orthorhombic ordered Mg₀.₇₅Zn₀.₂₅F₂ in Pmmm, neutral vacant Mg site (Vac(Mg)) (site 3 of 3), supercell size: 36 atoms
functional: RPBE+D3
largest atomic spin magnetic moment: 0.333 μ_B

InAlBi2 in R-3m
functional: DFT (LDA)
density of electronic states g(E) within roughly 0.2 eV on either side of the Fermi level: 0.618 states/eV per atom

rock-salt CrTe, (001) surface plane, 17.2 Å thin film
functional: DFT (PBE)
average nearest-neighbor distance: 2.825 angstrom
z_max − z_min of the slab's atomic positions: 14.45 angstrom
min. internuclear distance: 2.803 angstrom

tetragonal WGeSi in I4mm
functional: DFT (PBE)
density of electronic states g(E) within roughly 0.4 eV on either side of the Fermi level: 0.216 states/eV per atom

orthorhombic Cs₂PbCdBr₃Cl₃ in Cmmm
functional: DFT (PBE)
average distance between Br and its 2 nearest neighbours: 2.891 angstrom

Te in P3121, (0001) surface, 8.0 Å film
functional: DFT (LDA)
remark: doubtful
electron work function: 5.25 eV
experiment: Te (P3121): work function = 4.73 eV (thermal work function)

hexagonal SnSSe in P6₃mc, 2D slab, 4-layer-thick film
functional: HSEsol
calculated E_gap: 1.08 eV
experiment: SnSSe (alloy, P-3m1): band gap = 1.59 eV (nanostructure, diffuse reflectance)

ferroelectric LiTaO₃ in R3c, neutral vacant Li site (Vac(Li)), supercell size: 40 atoms
functional: DFT (PBE)
avg. 1NN radial relaxation around the defect (+ outward, − inward): 0.112 angstrom
largest host-atom relaxation distance: 0.148 angstrom

monoclinic ordered Si₀.₅Ge₂.₅N₄ in Pm
functional: PET-OMat-S+D3(BJ) (machine-learned potential)
energy of mixing ΔE_mix (reference states: Si₃N₄ and Ge₃N₄, both in space group P63/m): 10.41 meV atom⁻¹

diamond cubic Si in Fd-3m
functional: DFT (r2SCAN)
calculated widest band gap in the vicinity of the Fermi level: 0.798 eV
calculated HOMO-LUMO energy gap ΔEHL: 0.798 eV
experiment: band gap = 1.1 eV (diamond cubic)

rock-salt ZrN in Fm-3m, W substituting for Zr, 1 in 16
functional: vdW-DF-cx
remark: doubtful
density of electronic states g(E) within roughly 0.4 eV on either side of the Fermi level: 0.317 states/eV per atom

rhombohedral Ti₃Hf₂C₂N₃ in R3m, Cl-on-N substitution (Cl(N)) (site 1 of 3), x_Cl = 16.7%
functional: r²SCAN+SOC
density of electronic states g(E) within roughly 0.4 eV on either side of the Fermi level: 0.392 states/eV per atom

ScTaB4 in Pmmm
functional: DFT (PBE)
density of electronic states g(E) within roughly 0.4 eV on either side of the Fermi level: 0.113 states/eV per atom

rhombohedral ordered Na₀.₈Li₀.₂F in R3̄m
functional: PBE0@PBE
calculated widest band gap in the vicinity of the Fermi level: 9.439 eV
calculated HOMO-LUMO energy gap ΔEHL: 9.439 eV

InGaP6O18 in P1
functional: DFT (LDA)
CBM effective mass: 0.65 mₑ

TaW in Cmmm
functional: DFT (PBEsol)
density of electronic states g(E) within roughly 0.2 eV on either side of the Fermi level: 0.750 states/eV per atom
Fermi-surface average of vF: 6.396 10⁵ m/s